DFT results

crystal	symmetry	theory	remark	ω<sub>max</sub>(Γ) [cm^-1]	measured
Re<sub>3</sub>VP<sub>4</sub>	Pmm2, No. 25	PET-OMat-S (machine-learned potential)	without LO-TO splitting	471	-
rocksalt InAs	Fm-3m, No. 225	rSCAN	without LO-TO splitting	113	InAs (zincblende, F-43m): highest zone-centre phonon = 217.4 cm⁻¹ (300 K, polarized micro-Raman)
SnGe<sub>2</sub>Se<sub>3</sub>	I4/mmm, No. 139	DFT-PBEsol	without LO-TO splitting	142	-
NbAlSr<sub>2</sub>O<sub>6</sub>	P4/mmm, No. 123	MACE-MPA-0 (machine-learned potential)	without LO-TO splitting	755	-